DFT results

formula & symmetry & case & theory & atomic volume [A^3/atom] & expt. \\
\hline
Al2 Ga3 N4 P1 & R3m & under 9 GPa & DFT-r2SCAN & 11.9 & - \\
C4 Cl3 Co1 Ge1 O4 & R3 & - & r²SCAN+rVV10 & 18.7 & - \\
CuSbTe2 & Cmmm & - & WC & 24.7 & - \\
MnP-type nickel monogermanide & - & (001) in-plane biaxial strain of +2% & DFT-r2SCAN & 13.5 & unstrained NiGe (Pnma): volume = 13.40 Å³/atom (diffraction) \\